DFT results

LiC (Immm, No. 71) (biaxial ε∥ = +1.5%, (001) plane) was studied in DFT-PBEsol, where its unit-cell edge length a equals 3.642 Å, its lattice parameter b equals 4.904 Å, its lattice constant c equals 5.311 Å, its crystallographic density Dx equals 1.327 g/cm³, its average nearest-neighbour interatomic distance equals 1.740 Å and its shortest bond length from Li to its first coordination sphere equals 2.220 Å. Experiment gives LiC (Immm) a = 3.656, b = 4.834, c = 5.442 Å (single crystal, powder X-ray diffraction, on the paper's own axes). Experiment gives unstrained LiC (orthorhombic, Immm) a density of 1.31 g/cm³ (X-ray).

Within WC, Cs₃Bi (Fm3̄m, No. 225) (with the lattice vectors of Cs₃Sb) is found to have a computed bandgap of 0.37 eV. As measured, unstrained Cs3Bi (β, Fm-3m) has a band gap of 0.55 eV.

Within MS2, L11 CoPt (NM calculation) is found to have a density of states within about 0.4 eV of the Fermi energy of 1.199 states/eV per atom.

Within DFT-PBEsol, AlIn3P4 (P-43m) is found to have an atomic volume of 24.0 Å³/atom.

Within PET-MAD-S 1.6 (machine-learned potential), Sc₂Ru₃Cu₃C₂ (Pmmm, No. 47) is found to have a compression modulus of 173 GPa.

LaYNb₂O₈ (C2, No. 5) was studied in MACE-MPA-0 (machine-learned potential), where its lowest Γ-point phonon frequency excluding acoustic modes (imaginary reported as negative) equals 111.2 cm-1.

HfZr5C3N3 (Cm) (on the lattice of HfTi5C3N3) was studied in DFT-PBEsol, where its density of states within about 0.4 eV of the Fermi energy equals 0.205 states/eV per atom.

Cd₂ZnO₃ (P4mm, No. 99) was studied in rev-vdW-DF2, where its formation energy from the elements equals -0.96 eV per atom.

Within DFT (LDA), a 2D sheet of GeSnF₂I₂ (remark: doubtful) is found to have a VBM depth below vacuum of 6.04 eV.

SnPtS₄ (P2/m, No. 10) (biaxial ε∥ = +0.5%, (100) plane) was studied in GW (G₀W₀@PBE), where its computed lowest direct band-gap energy E_dir equals 1.625 eV.

Within vdW-DF-cx, HfZr₃Cu₂ (P2/m, No. 10) (+4.5% shear deformation between [001] and [010]) is found to have a computed bandgap of 0.00 eV.

Within rSCAN, α-quartz GeO₂ is found to have an atomic volume of 13.5 Å³/atom. As measured, it has a volume of 13.54 Å³/atom (298 K, diffraction).

TiHf₂NbO₈ (Cmmm, No. 65) (biaxial ε∥ = +1.6%, (001) plane) was studied in DFT-PBEsol, where its highest spin magnetic moment among all atomic sites equals 0.427 μ_B, its strain energy Es equals 6.328 meV/atom and its mean in-plane stress σ∥ (positive = tensile) equals 5.675 GPa.

Hf₂MoMnAl₂ (Amm2, No. 38) (biaxial ε∥ = -1%, (010) plane) was studied in DFT-PBE, where its magnetization M equals 0.20 Bohr magnetons per atom.

Sn₃Si₅ (C2/c, No. 15) (uniaxial strain ∥ [100]: -3.6%) was studied in PET-OMat-S (machine-learned potential), where its atomic volume equals 25.1 Å³/atom.

Within DFT (r2SCAN), CsFeNb₂O₇ (Pmc2₁, No. 26) is found to have a magnetization M of 0.00 Bohr magnetons per atom.